Computed values

compound, symmetry, case, theory, remark, result, observed
sillimanite (Al2SiO5), Pnma, (010) surface, r2SCAN, -, surface energy 0.8 J/m², -
La₃Al₂, "Immm, orthorhombic", -, r2SCAN, -, density 5.34 g/cm³; energy above competing phases 10 meV/atom; cohesive energy 4.17 eV/atom; states at Fermi level 0.62 per eV per atom, -
ZnIn₂SnO₆, "R3, rhombohedral", -, G0W0 from r2SCAN (with r2SCAN's spin-orbit coupling added), -, calculated least direct gap by G0W0 with spin-orbit coupling 3.44 eV; calculated excess of the least direct gap over the band gap by G0W0 with spin-orbit coupling 0.04 eV, -
Zn₃Ti₂O₇(401) surface, "Cmc2₁, orthorhombic", -, r2SCAN, -, surface energy 1.2 J/m², -
Ba₂NbVO₆, "I4/mmm, tetragonal", -, r2SCAN, -, density 6.46 g/cm³; energy above competing phases 3 meV/atom; cohesive energy 6.33 eV/atom; states at Fermi level 0.19 per eV per atom, -
PbAl₂S₄, "I422, tetragonal", -, r2SCAN, -, volume 23 Å³ per atom, -
Cu2ZnSiSeS3, Pc, -, r2SCAN, -, bulk modulus 82 GPa, -
CaGa₂Te₄(011) surface, "Cccm, orthorhombic", -, r2SCAN+rVV10, -, surface energy 0.3 J/m², -
antiperovskite Er3TlC, Pm-3m, -, Boltzmann equation in r2SCAN, -, "share of the lattice thermal conductivity that is tunnelling between modes at 300 K by the Boltzmann equation in r2SCAN 3.88 %; mean width of the phonons, as a share of their frequency, at 300 K by the Boltzmann equation in r2SCAN 1.74 %", -
ZrNb₂C₃(011̄2) surface, "P3̄m1, trigonal", -, r2SCAN, -, surface energy 1.6 J/m², -
Li3Sc5O8, R-3m, -, r2SCAN, -, net moment 0.0 μB per atom, -
Fe₄O₅, "Cmcm, orthorhombic", -, r2SCAN+U, -, volume 10 Å³ per atom, volume 9.94 Å³/atom (diffraction)
Al2Sn2O7, C2/c, -, HSE06, -, net moment 0.0 μB per atom, -
ordered inverse spinel Zn₂TiO₄, -, -, "HSE06, of the electrons alone, at long wavelengths", -, birefringence 0.006; refractive index 2.083, Zn2TiO4 (Fd-3m): refractive index 2.17 (at 589 nm)
CdNpO₄, "C2/m, monoclinic", -, r2SCAN, -, lowest optical vibration at Γ 72 cm⁻¹, -
La₅GaTe₄, "I4/m, tetragonal", "wavelength: 633, thickness: 10", "PBEsol, for the best-conducting or the mean polarisation", above a zero of ε1 at 0.67 eV that is too damped to count, energy of the lowest plasmon for the best-conducting or the mean polarisation 10.44 eV, -